HfWSi (hafnium tungsten silicide) (Pnma), substitutional Zn impurity at the Si site (Zn_Si), substitution level 1/8
functional: r2SCAN
ΔE_sub: 1.39 eV

Li3Ba2NbN4 (lithium barium niobium nitride) (C2/c), (001) surface plane, 19.1 Å thin film
functional: HISS+SOC
theoretical smallest direct gap: 2.691 eV

HfGeO4 (P4/nbm), neutral missing Ge atom (v_Ge), 48-atom supercell
functional: r2SCAN
net spin magnetic moment per cell: 4 Bohr magnetons
largest atomic spin magnetic moment: 0.787 Bohr magnetons

Cd3Zn5S5Se3 (Pm), substitutional Bi impurity at the Se site (Bi_Se) (next to 3 Cd and 1 Zn), substitution level 1/6
functional: optB86b-vdW
remark: doubtful: it includes the strain energy of another functional's geometry
ΔE_sub: 2.51 eV

Rb2CuTaSe4 (rubidium copper tantalum selenide) (P-1), substitutional Zn impurity at the Cu site (Zn_Cu), substitution level 1/4
functional: r2SCAN+rVV10
theoretical widest band gap in the vicinity of the Fermi level: 1.896 eV
theoretical E_LUMO − E_HOMO: 0.050 eV

intermetallic KNa2 (P6_3/mmc), (10-10) surface plane, 19.0 Å thin film
functional: PBEsol
electronic density of states near the Fermi level (within about 0.2 eV): 0.539 states/eV per atom

Zn8SeTe7 (Pmm2)
functional: SevenNet-0 (machine-learned potential)
volume per atom: 28.8 Å³/atom

intermetallic NiAg2Cu2Ir2 (Cm)
functional: r2SCAN
remark: doubtful: the cell and its end members may not have kept one structure
mixing enthalpy with respect to Cm NiAg2Cu4 and Cm NiAg2Ir4: 82.02 meV/atom

Ag3In (P63/mmc), (10-10) surface, 10.2 Å film
functional: SCAN+rVV10
remark: doubtful: it includes the strain energy of another functional's geometry
γ_surf: 0.93 J m⁻²

double perovskite Ca2OsInO6, neutral missing O atom (v_O) (next to 1 Os), 40 atoms per supercell, pure elements as reference
functional: SevenNet-l3i5+D3(BJ) (machine-learned potential)
remark: not the ground state
formation enthalpy: 4.04 eV

Na7PbLi8S8 (Cm), far pair
functional: vdW-DF2
theoretical widest band gap in the vicinity of the Fermi level: 1.976 eV
theoretical E_LUMO − E_HOMO: 0.643 eV

La3In2Ge (P-3m1), (10-10) surface, 14.0 Å film
functional: r2SCAN
electronic density of states near the Fermi level (within about 0.2 eV): 0.828 states/eV per atom

Be3Zn3SeTe5 (P3m1), substitutional I impurity at the Te site (I_Te) (site 5 of 5), substitution level 1/15
functional: r2SCAN
ΔE_sub: 1.71 eV

Ge4Si3 (Cm), substitutional In impurity at the Ge site (In_Ge) (site 6 of 8), substitution level 1/24
functional: LDA
remark: doubtful: it includes the strain energy of another functional's geometry
ΔE_sub: 0.70 eV

Fe8N (iron nitride), (101)-cut slab, ~8 Å thick, outermost Fe replaced by Mn
functional: HSE06
electronic density of states near the Fermi level (within about 0.2 eV): 0.295 states/eV per atom
electron spin polarization in an energy window around EF: -28.68 %

PtNiSb4 (platinum nickel antimonide) (P2/m)
functional: r2SCAN+rVV10
electronic density of states near the Fermi level (within about 0.2 eV): 0.324 states/eV per atom

Cu2HgGeS2Te2 (Fmm2), (110) surface, 8.7 Å film
functional: PBEsol
remark: doubtful: the cells may differ in a second way, such as a distortion that only some of them made, so their differences needn't come from the stated change
valence band maximum below the vacuum level: 4.78 eV

HfTi2C2 (hafnium titanium carbide) (R-3m), (11-20) surface plane, 4.7 Å thin film
functional: HSE06
WF: 3.26 eV

intermetallic Co4NiCu (P3m1)
functional: PBEsol
elastic constant C13: 118.3 GPa
elastic constant C33: 398.8 GPa
elastic constant C44: 77.71 GPa
largest atomic spin magnetic moment: 1.690 Bohr magnetons
Poisson's ratio (Voigt–Reuss–Hill average): 0.313

TiVMo2N4 (titanium vanadium molybdenum nitride) (P3m1), (11-20) surface plane, 4.2 Å thin film
functional: HSE06
remark: doubtful: it includes the strain energy of another functional's geometry
γ_surf: 2.56 J m⁻²

Zn3SSe2 (Cc), (010) surface plane, 5.9 Å thin film
functional: LDA
electron affinity χ: 4.05 eV

intermetallic FeRh3Al2 (P4/mmm), substitutional Ni impurity at the Fe site (Ni_Fe), substitution level 1/4
functional: PBEsol+DMFT
largest persistent d-electron local moment in the paramagnet: 2.995 Bohr magnetons
largest instantaneous d-electron local moment: 3.120 Bohr magnetons

γ-TiAl (P4/mmm)
functional: PBEsol+DMFT
largest persistent d-electron local moment in the paramagnet: 0.308 Bohr magnetons
largest instantaneous d-electron local moment: 1.658 Bohr magnetons

Ni4AuS8 (nickel gold sulfide) (F-43m), substitutional Fe impurity at the Au site (Fe_Au), substitution level 1/4
functional: vdW-DF-cx
electronic density of states near the Fermi level (within about 0.4 eV): 0.543 states/eV per atom

CaIn2Bi (P4/mmm), neutral In-on-Bi antisite, 32-atom cell
functional: HSE06
electronic density of states near the Fermi level (within about 0.4 eV): 0.392 states/eV per atom

Hf6C3N2O (C2/m), (100) surface plane, 20.5 Å thin film
functional: r2SCAN
electronic density of states near the Fermi level (within about 0.2 eV): 0.244 states/eV per atom

Ba2CaPt7B2 (barium calcium platinum boride) (C2/m), neutral Pt-on-Ba antisite (Pt_Ba), 36-atom supercell
functional: r2SCAN+SOC
electronic density of states near the Fermi level (within about 0.4 eV): 0.319 states/eV per atom

Ag3PSe4 (Pmn2_1), substitutional Mn impurity at the Ag site (Mn_Ag) (site 2 of 2), substitution level 1/12
functional: PBEsol
a: 7.838 Å
unit cell dimension b: 7.164 Å
cell length c: 6.604 Å
avg. dopant–NN distance (6 neighbors): 2.746 Å
volumetric strain based on volume per atom: -0.443 %

Y2O2BrI (P4mm), nanosheet, 1 monolayer
functional: MS0
remark: doubtful: it includes the strain energy of another functional's geometry
E_f: -3.09 eV per atom

SrPd2P4, (100) film, about 10 Å thick (on the ordered crystal's own axes), with As for the outermost P
functional: PBEsol
remark: doubtful
WF: 4.33 eV

BiNbO4 (bismuth niobium oxide) (P-1), substitutional S impurity at the O site (S_O) (site 6 of 8), substitution level 1/16
functional: HSE06
theoretical widest band gap in the vicinity of the Fermi level: 3.464 eV
theoretical E_LUMO − E_HOMO: 3.464 eV
observed: BiNbO4 (P-1): optical gap = 3.36 eV (at an unstated temperature, by diffuse reflectance, on a polycrystal)

SbVO4 (I41md)
functional: HSE06
theoretical E_LUMO − E_HOMO: 1.704 eV
largest atomic spin magnetic moment: 1.641 Bohr magnetons